{"formula": "L12 Cu3Au", "sg": "#221", "xc": "EAM (force field)", "volume [Å³/atom]": 13.2, "expt.": "volume 13.08 Å³/atom (diffraction)"}
{"formula": "C", "sg": "Fd-3m", "case": "+3% biaxial strain in the (001) plane", "xc": "r2SCAN+D3(BJ)-ATM", "volume [Å³/atom]": 5.9, "expt.": "unstrained C (Fd-3m): volume 5.67 Å³/atom (303 K, diffraction)"}
{"formula": "LuFe2O4", "sg": "#12", "xc": "PBE", "volume [Å³/atom]": 12.2, "expt.": "LuFe2O4 (R-3m): volume 12.34 Å³/atom (diffraction)"}
{"formula": "Ta2WReS8", "sg": "#25", "case": "(010) biaxial strain, ε = +1%", "xc": "PBE+D3(BJ)", "volume [Å³/atom]": 18.2}